{"formula": "rhombohedral SrCu3", "sg": "#166", "case": "(11-20) surface plane, 4.2 Å film", "xc": "vdW-DF-cx", "WF [eV]": 3.36}
{"formula": "tetragonal LaCu2SnSb", "sg": "#129", "case": "(110) surface plane, 8.8 Å film", "xc": "MACE-MPA-0 (machine-learned potential)", "remark": "doubtful: the cells may differ in a second way, such as a distortion that only some of them made, so their differences needn't come from the stated change", "specific surface energy [J m-2]": 0.72}
{"formula": "monoclinic LuLi5", "sg": "#12", "xc": "r²SCAN+D3(BJ)+SOC", "remark": "doubtful: it includes the strain energy of another functional's geometry", "ΔEf [eV per atom]": 0.12}
{"formula": "trigonal MgYIn", "sg": "#157", "case": "Cd substituting for Mg (Cd_Mg), 1 in 9", "xc": "PET-OMat-S (machine-learned potential)", "ΔE_sub [eV]": -0.09}
{"formula": "Mn4CoNi3", "sg": "Fmm2", "xc": "MEAM (force field)", "remark": "not the ground state", "cell volume per atom [Å³ per atom]": 11.7}
{"formula": "YRuGa3", "sg": "Pm-3m", "case": "In substituting for Ga (10-fold site), 1 in 18", "xc": "OFR2", "density of states N(E) averaged over approximately EF ± 0.4 eV [states/eV per atom]": 0.424}
{"formula": "monoclinic ordered Mg0.5Zn0.5Sn2O3", "sg": "#8", "case": "ultrathin sheet, 1 layer", "xc": "HSE06+D3", "cleaving energy [J m-2]": 0.27}
{"formula": "hexagonal Ba2SrAg6", "sg": "#191", "case": "Pb substituting for Ag (Pb_Ag), 8.33% Pb", "xc": "PBEsol", "density of states N(E) averaged over approximately EF ± 0.4 eV [states/eV per atom]": 0.491}
{"formula": "A15 Nb3Al", "sg": "#223", "measured": "formation enthalpy -77 kJ/mol (powder, 298 K, Knudsen effusion vapour pressure)", "xc": "rSCAN", "ΔEf [eV per atom]": -0.23}
{"formula": "AgAlSnSe4", "sg": "Imma", "case": "Hg substituting for Al, 1 in 4", "xc": "HSE06", "calculated energy separation between the highest filled and lowest empty states [eV]": 0.000}
{"formula": "MnPt2Al4", "sg": "R-3m", "case": "(0001) surface, 13.5 Å film", "xc": "r²SCAN", "calculated electronic band gap [eV]": 0.00}
{"formula": "orthorhombic WPd4Au", "sg": "#47", "xc": "MS-PBEl", "remark": "doubtful: it includes the strain energy of another functional's geometry", "ΔEf [eV per atom]": -0.12}